First-principles data

r2SCAN predicts that NaLi₃ZrSe₄ in P-43m, no. 215 has an average volume per atom of 27.8 A^3/atom.
BEEF-vdW predicts that Ti₄CdAg in P4/mmm, no. 123 has an average volume per atom of 18.1 A^3/atom.
HSEsol gives Mg₂Hg₂Se₃Te in P3m1, no. 156 ((0001) in-plane biaxial strain of -1%) an average volume per atom of 28.4 A^3/atom.
AM05 predicts that GeSi2 in Fddd has an average volume per atom of 15.8 A^3/atom.
HSE06 predicts that AcRhH₆ in R-3m, no. 166 ((0001) in-plane biaxial strain of -3%) has an average volume per atom of 9.6 A^3/atom.
MS0 gives Ca₂Au₃Ga in Pmm2, no. 25 (remark: doubtful: it relaxed to a cell whose proportions differ from the given one's by over 8%) an average volume per atom of 22.5 A^3/atom.
BEEF-vdW predicts that Zr₂S₃Te in P3m1, no. 156 has an average volume per atom of 26.7 A^3/atom.
r2SCAN predicts that Li₂Al₂TeSe₃ in C2, no. 5 has an average volume per atom of 24.8 A^3/atom.
PET-OMAD-S (machine-learned potential) gives BaPdAlSi₂ in I4mm, no. 107 an average volume per atom of 20.2 A^3/atom.
r2SCAN gives In₂SiSTe₂ in P3m1, no. 156 an average volume per atom of 26.9 A^3/atom.
r2SCAN gives HfIrCoAl in F-43m an average volume per atom of 14.8 A^3/atom.
Stillinger-Weber (force field) predicts that mercury telluride in F-43m, no. 216 (uniaxial strain ∥ [111]: +2%) has an average volume per atom of 33.9 A^3/atom. Measurements on unstrained HgTe (F-43m) find a volume of 33.85 Å³/atom (diffraction).
SOGGA11 predicts that Pd₆In₃Tl₂Ga in Cmmm, no. 65 has an average volume per atom of 18.4 A^3/atom.
r2SCAN+rVV10 predicts that AgPbBr₃ in Pm, no. 6 ((001) in-plane biaxial strain of -1.2%) has an average volume per atom of 35.0 A^3/atom.
PBEsol predicts that Mg₃Nb₂O₈ in C2/m, no. 12 (uniaxial strain ∥ [001]: -4.5%) has an average volume per atom of 11.5 A^3/atom.
r2SCAN gives CdHgS₂ in R3m, no. 160 (P = 3 GPa) an average volume per atom of 24.6 A^3/atom.